Computed values

Ga4AlB3As8 in Pmm2, orthorhombic was studied in r²SCAN0, where its calculated smallest direct gap equals 1.849 eV. Within PBEsol, YGa in Cmcm, orthorhombic is found to have a ρ of 5.689 g/cm3, an average distance from each atom to its closest neighbor of 2.799 angstrom, an a-axis lattice constant of 4.286 angstrom, a b-axis length of 10.79 angstrom, a length of lattice vector c of 4.003 angstrom and an average distance from the Ga site to its 9 nearest neighbors of 2.958 angstrom. Measurements on YGa (Cmcm) find a = 4.302, b = 10.86, c = 4.073 Å (on the paper's own axes).